DFT results

MnP-type MoAs was studied in GGA-PBEsol, where its ρ<sub>calc</sub> equals 8.95 g/cm^3, its formation energy with respect to competing phases equals 35 meV per atom and its density of states at the Fermi level equals 0.55 per eV per atom.
Within r²SCAN, the (112) face of orthorhombic ScPt<sub>2</sub>Si [Cmcm] is found to have a work function Φ of 4.57 eV.
Within r²SCAN, collinsite (Ca<sub>2</sub>Mg(PO<sub>4</sub>)<sub>2</sub>·2H<sub>2</sub>O) is found to have a mean atomic volume of 9.7 Å^3/atom. Measurements on it find a volume of 9.77 Å³/atom (diffraction).
Within the study of adsorption in HSE06 (starting from r2SCAN+rVV10's structures), the (100) face of zircon-type HfSiO<sub>4</sub> is found to have a HSE06 adsorption energy of CO of -0.38 eV.
The (010) face of orthorhombic Ca<sub>2</sub>Ni<sub>7</sub>P<sub>4</sub> [Pmn2<sub>1</sub>] (ISPIN = 1) was studied in r²SCAN, where its surface energy σ equals 1.41 J m⁻².
Within r²SCAN, the (210) surface of Fe3Pd [Fm-3m] is found to have a surface energy σ of 2.18 J m⁻².
Within r²SCAN, the (100) face of tetragonal CeSiO<sub>4</sub> [I4<sub>1</sub>/amd] is found to have a H adsorption energy at an anion site of -1.29 eV.
Mn3O4 [I41/amd] was studied in r2SCAN, by a search for non-collinear orders, where its net magnetic moment (non-collinear calculation) equals 0.00 μB per formula unit.
Sc5Zn2Sb [I4/mcm] was studied in r2SCAN+rVV10, where its G equals 49 GPa and its E equals 121 GPa.
Within r²SCAN, rhombohedral MnCo<sub>5</sub>Ga<sub>2</sub> [R-3m] is found to have a magnetization M of 1.27 Bohr magnetons per atom.
monoclinic perovskite BiScO<sub>3</sub> was studied in HSE06, where its calculated band gap equals 3.87 eV.
Within RPBE, the (210) face of orthorhombic CaMgPd [Pnma] (slab: large) is found to have an energy of oxygen adsorption with the revised Perdew–Burke–Ernzerhof (RPBE) functional of -1.56 eV.
Within r²SCAN, rhombohedral Ba<sub>3</sub>Dy<sub>4</sub>O<sub>9</sub> [R32] is found to have an E<sub>f</sub> of -3.48 eV per atom.
The (11-20) face of rhombohedral Mg<sub>3</sub>MoO<sub>6</sub> [R-3] was studied in r²SCAN (remark: from the mean of two faces 0.6 eV apart; about 0.7 eV less on a face of like energy), where its ionization energy (IE) calculated with a semilocal XC functional equals 6.77 eV and its electron affinity E<sub>ea</sub> calculated with a semilocal XC functional equals 3.97 eV.
monoclinic Ag<sub>8</sub>FeSb<sub>7</sub>S<sub>8</sub> [Cm] was studied in r2SCANh, where its largest local moment equals 3.09 μB and its magnetisation μ<sub>0M</sub> equals 0.05 T.
Within DD-RSH-CAM with spin-orbit coupling, tetragonal CdIn<sub>2</sub>Se<sub>4</sub> [I-42m] is found to have a calculated band gap of 1.92 eV. Measurements on CdIn2Se4 (α, P-42m) find a band gap of 1.51 eV (300 K, indirect, absorption).